DFT results

Hf2S10Zr3 (No. 12)
functional: r2SCAN meta-GGA
calculated energy band gap: 1.21 eV

B4C4CaPb(100) (No. 97), 8.1 Å slab
functional: DFT (PBE)
calculated energy band gap: 0.49 eV

otavite (CdCO3) (R-3c)
functional: HSE06@PBE
calculated energy band gap: 4.66 eV

Bi2SSb2SeTe4, isolated sheet
functional: HSEsol
calculated energy band gap: 1.14 eV

Sb4Se3S3, sheet
functional: HSE06 hybrid DFT
remark: doubtful: a label or description may not fit the structure that was computed
calculated energy band gap: 1.31 eV

CdZnTe2 (P3m1)
functional: PBE+D4
calculated energy band gap: 0.71 eV

N4Ti3Zr3 (No. 8)
functional: PW91
calculated energy band gap: 0.00 eV

moganite (SiO2) (C2/c), (001) surface, 13.7 Å film
functional: DFT (PBEsol)
calculated energy band gap: 1.99 eV
measured: bulk SiO2 (phase not stated): band gap = 9.0 eV (indirect)

HfSSe5Sn2 (No. 8)
functional: DFT-LDA
calculated energy band gap: 0.00 eV

F2Mg, (100)-oriented slab, approximately 9 Å thick, with H on the outermost F sites
functional: HSE06@PBE
calculated energy band gap: 5.67 eV

Hf2N5W2 (No. 12)
functional: DFT (PBEsol)
calculated energy band gap: 0.00 eV

S2Se2SnTi (No. 6), isolated sheet, layer number N = 1
functional: BLYP
calculated energy band gap: 0.00 eV

Ge2Pd2Sr(100) (No. 139), 6.5 Å slab
functional: WC
calculated energy band gap: 0.00 eV
measured: bulk Ge2Pd2Sr (ThCr2Si2 type, I4/mmm): band gap = 0 eV (a metal, no gap)

zinc-blende SiGe (F-43m)
functional: DFT (PBEsol)
calculated energy band gap: 0.51 eV
measured: Si0.5Ge0.5 (alloy, amorphous): optical gap = 1.43 eV (film, hydrogenated a-Si,Ge:H, about 50 at.% Ge, magnetron sputtered, Tauc plot)

NbP2(100) (No. 12), 3.9 Å slab
functional: r2SCAN meta-GGA
calculated energy band gap: 0.00 eV

B2MgO6Sr2(100) (No. 12), 12.0 Å slab
functional: HSE06@PBE
calculated energy band gap: 4.82 eV
measured: bulk B2MgO6Sr2 (C2/m): optical gap = 7.21 eV (single crystal, UV cut-off edge in transmission)

MoO6W (No. 31), isolated sheet, thickness of 2 layers
functional: r2SCAN meta-GGA
calculated energy band gap: 1.50 eV

GdNi5 (No. 191)
functional: r2SCAN meta-GGA
calculated energy band gap: 0.00 eV

OSSr2(11-20) (No. 166), 4.0 Å slab
functional: DFT (PBEsol)
calculated energy band gap: 2.38 eV

GaInSe2 (No. 186), isolated sheet, thickness of 4 layers
functional: r2SCAN+rVV10
calculated energy band gap: 0.95 eV

Li3As (Pm-3m), (111) surface, 11.4 Å film
functional: r2SCAN meta-GGA
calculated energy band gap: 0.00 eV

alpha-cristobalite-like CO2(001), 9.9 Å slab
functional: WC
calculated energy band gap: 5.23 eV

epsilon-OTi(10-11), 9.5 Å slab
functional: DFT (PBEsol)
calculated energy band gap: 0.00 eV

N4Si3, (0001)-oriented slab, approximately 7 Å thick, with Sb on the outermost N sites
functional: HSE06@PBE
calculated energy band gap: 2.27 eV

AlGa2P2Sb(11-20) (No. 156), 8.0 Å slab
functional: DFT (PBEsol)
calculated energy band gap: 0.84 eV

AlB2-type B2Ti
functional: DFT (PBE)
calculated energy band gap: 0.00 eV
measured: band gap = 0 eV (a metal, no gap)

S2Se2TeZn5 (No. 119)
functional: HSE06 hybrid DFT
calculated energy band gap: 2.04 eV

GePt4Si(010) (No. 12), 8.0 Å slab
functional: DFT (PBEsol)
calculated energy band gap: 0.00 eV

tetragonal zircon BiO4V(110) (No. 141), 7.7 Å slab
functional: PW91
calculated energy band gap: 2.11 eV

Al2In3N6Sc (No. 8)
functional: SCAN
calculated energy band gap: 1.49 eV

InMo (Pm-3m)
functional: DFT (PBE)
calculated energy band gap: 0.00 eV

Cs2O (R-3m), (11-20) surface, 6.4 Å film
functional: DFT (PBE)
calculated energy band gap: 0.64 eV
measured: Cs2O (R-3m): band gap = 2.0 eV (n-type)